DFT results

ordered Ta0.5Nb0.5Al3 [C2/m, No. 12], iron at the aluminum position (Fe_Al) (next to 8 Al, 2 Nb and 2 Ta), 1 in 18 by PBEsol → unit cell dimension a 9.325 angstrom, lattice constant b 3.823 angstrom, cell parameter along the c axis 7.650 angstrom, average nearest-neighbor distance at the 12-coordinate dopant site 2.783 angstrom, change in cell volume per atom -0.489 %
CoNi3Si8 [Pm-3m], Al substituting for Si, 1 in 16 by PBE → unit cell dimension a 5.413 angstrom, average nearest-neighbor distance at the 4-coordinate dopant site 2.387 angstrom, change in cell volume per atom 0.439 %
ordered Ta2Se0.5S0.5 [P4mm, No. 99], phosphorus at the sulfur position (P_S), 1 in 4 by PBEsol → unit cell dimension a 3.328 angstrom, cell parameter along the c axis 9.334 angstrom, average nearest-neighbor distance at the 5-coordinate dopant site 2.566 angstrom, change in cell volume per atom -0.993 %
GeSSe [C2, No. 5] by PBEsol → unit cell dimension a 10.88 angstrom, lattice constant b 5.773 angstrom, cell parameter along the c axis 5.576 angstrom
PdPtSi2 [Pmc21, No. 26], gold at the platinum position (Au_Pt), 1 in 8 by PBEsol → unit cell dimension a 3.549 angstrom, lattice constant b 5.996 angstrom, cell parameter along the c axis 5.573 angstrom, average nearest-neighbor distance at the 10-coordinate dopant site 2.698 angstrom, change in cell volume per atom 0.800 %
Rh, (111) film, about 11 Å thick by PBEsol → unit cell dimension a 2.675 angstrom, average nearest-neighbor distance 2.646 angstrom, thickness excluding van der Waals radii 8.636 angstrom
Ge3Si13 [Cm], P substituting for Si (site 7 of 13), 3.85% P by PBEsol → unit cell dimension a 25.20 angstrom, lattice constant b 3.880 angstrom, cell parameter along the c axis 6.716 angstrom, average nearest-neighbor distance at the 4-coordinate dopant site 2.351 angstrom, change in cell volume per atom -0.779 %
C3GeSi4 [Amm2, No. 38], phosphorus at the germanium position (P_Ge), 1 in 4 by PBEsol → unit cell dimension a 3.191 angstrom, lattice constant b 6.623 angstrom, cell parameter along the c axis 9.358 angstrom, average nearest-neighbor distance at the 4-coordinate dopant site 2.175 angstrom, change in cell volume per atom -1.233 %
AlAuLaMg [F-43m, No. 216] by PBE → unit cell dimension a 7.194 angstrom, density 6.907 g cm⁻³, average nearest-neighbor distance 3.115 angstrom, minimum interatomic distance 3.115 angstrom
AsCsFe2Si [I4mm, No. 107], barium at the cesium position (Ba_Cs), 1 in 5 by PBEsol → unit cell dimension a 3.704 angstrom, cell parameter along the c axis 14.79 angstrom, average nearest-neighbor distance at the 12-coordinate dopant site 3.575 angstrom, change in cell volume per atom -2.229 %
HgTe [F-43m, No. 216] by PBE → unit cell dimension a 6.652 angstrom, density 7.407 g cm⁻³, average nearest-neighbor distance 2.880 angstrom, average distance d_avg from Te to the 4 nearest atoms 2.880 angstrom [measured: a = 6.46 Å, density = 8.0855 g/cm³ (coloradoite, X-ray)]
Cd2SeTe [P-4m2] by PBE → unit cell dimension a 4.525 angstrom, cell parameter along the c axis 6.374 angstrom